- CaTiO3 (space group R-3): mBJ (remark: doubtful) conduction-band effective mass 3.44 m₀
- tetragonal HfO2 (space group P42/nmc, no. 137), +1.5% biaxial strain parallel to (110): GW (G0W0 from LDA) calculated energy gap 6.46 eV [lab value: unstrained HfO2 (amorphous): band gap 5.7 eV (electron energy loss spectroscopy)]
- tetragonal LuNbO4 (space group P-4m2, no. 115): PET-OMAD-S (machine-learned potential) average volume per atom 11.1 Å³/atom
- monoclinic HfGe3O8 (space group C2/m, no. 12): hybrid DFT (HSE06) calculated energy gap 3.85 eV
- LiLaBi2 (space group P4/nmm), -0.75% uniaxial strain along [110]: DFT-PBE average volume per atom 28.7 Å³/atom
- hexagonal TaW2Mo2C5 (space group P-6m2, no. 187), P-6m2-ordered, unlike-pair fraction 7%: revPBE electronic density of states near the Fermi level (within about 0.4 eV) 0.298 states/eV per atom
- rhombohedral ordered AlP0.5As0.5 (space group R3m, no. 160): r2SCAN+D3(BJ) conduction-band effective mass 0.32 m₀
- trigonal MgZnNF (space group P3m1, no. 156): DFT-PBE (remark: without LO-TO splitting) highest Γ-point phonon frequency 623 cm⁻¹
- tetragonal HfNbC2 (space group P4/mmm, no. 123): DFT-PBE (remark: without LO-TO splitting) highest Γ-point phonon frequency 618 cm⁻¹
- La2ScGa9 (space group P-3m1): DFT-PBE electronic density of states near the Fermi level (within about 0.4 eV) 0.455 states/eV per atom
- orthorhombic Ge3N2O3 (space group Cmc21, no. 36): WC conduction-band effective mass 0.17 m₀
- trigonal YCd2Ge2 (space group P-3m1, no. 164): DFT (r2SCAN) (remark: doubtful: it includes the strain energy of another functional's geometry) E_f -0.37 eV/atom
- rhombohedral CePrH4 (space group R-3m, no. 166): PET-OMat-S (machine-learned potential) E_f -0.59 eV/atom
- α-quartz GeO2 (space group P3221, no. 154), +3% biaxial strain parallel to (0001): DFT-PBEsol average volume per atom 14.3 Å³/atom [lab value: unstrained GeO2 (P3121): volume 13.54 Å³/atom (298 K, diffraction)]
- HfTi2N3 (space group I4/mmm): PET-MAD-S 1.6 (machine-learned potential) compression modulus 239 GPa
- 21R-SiC: PET-MAD-S 1.6 (machine-learned potential) average volume per atom 10.4 Å³/atom [lab value: SiC (P3m1): volume 10.35 Å³/atom (diffraction)]
- trigonal SnZnO2 (space group P3m1, no. 156): revPBE (remark: without LO-TO splitting) highest Γ-point phonon frequency 466 cm⁻¹
- cubic RuCoAl2 (space group Fm-3m, no. 225): DFT-PBEsol elastic stiffness constant C44 132.1 GPa, orientationally averaged unscreened plasma frequency 5.676 eV, directionally averaged resistivity–mean free path product 9.806 10⁻¹⁶ Ω m², ν (Hill average) 0.256, longitudinal sound velocity vl (polycrystalline) 7.110 km s⁻¹, vt (polycrystal) 4.072 km s⁻¹
- hexagonal MgRh6P4 (space group P-6m2, no. 187): DFT-PBEsol electronic density of states near the Fermi level (within about 0.4 eV) 0.438 states/eV per atom
- antifluorite Li2Te, -4.5% axial strain along [001] at fixed cross-section: DFT-PBEsol E_strain 7.029 meV atom⁻¹, uniaxial stress (tension positive) -2.298 GPa
- bixbyite In2O3 (space group Ia-3, no. 206): HSE06@PBE calculated lowest direct band-gap energy E_dir 2.334 eV [lab value: band gap 2.8 eV (cubic)]
- monoclinic VCuI2H (space group P2/m, no. 10): DFT (LDA) (remark: doubtful: differences from other cells or methods may come from unequal k-meshes, smearings or other settings) largest local spin magnetic moment μ_spin 1.728 Bohr magnetons
- trigonal HfAsI (space group P3m1, no. 156), +2% equibiaxial strain in (0001), other strain components zero: PET-OMAD-S+D3(BJ) (machine-learned potential) E_strain 7.098 meV atom⁻¹, mean in-plane stress (negative in compression) 2.154 GPa
- monoclinic La2Ni15In11 (space group Cm, no. 8): DFT-PBE a-axis length 12.27 Å, b 12.49 Å, unit-cell edge length c 7.990 Å, lattice parameter β (conventional cell) 130.3 degrees
- Cu: DFT-PBEsol average volume per atom 11.5 Å³/atom [lab value: volume 11.81 Å³/atom (diffraction)]
- trigonal HfMoCN (space group P3m1, no. 156), -3% biaxial strain parallel to (0001): DFT-PBEsol out-of-plane strain normal to (0001) 1.071 %
- tetragonal ordered Ge0.5Si0.5O2 (space group I-4m2, no. 119), lattice parameters set to SnSiO4 values: DFT-PBE conduction-band effective mass 0.23 m₀
- ZrSSe, 2D slab, lattice parameters set to TiSSe values: optB88-vdW electronic density of states near the Fermi level (within about 0.2 eV) 0.269 states/eV per atom
- tetragonal CaPbZr2O6 (space group P4/mmm, no. 123): MACE-MPA-0 (machine-learned potential) average volume per atom 14.6 Å³/atom
- hexagonal WNbS2Te2 (space group P-6m2, no. 187): rev-vdW-DF2 E_f -0.56 eV/atom
- monoclinic W2V2S5Te3 (space group Cm, no. 8), -2.4% biaxial strain parallel to (100): r2SCAN+D3(BJ) average volume per atom 19.6 Å³/atom
- orthorhombic PrCo2C2 (space group Fddd, no. 70): DFT-PBE average volume per atom 11.9 Å³/atom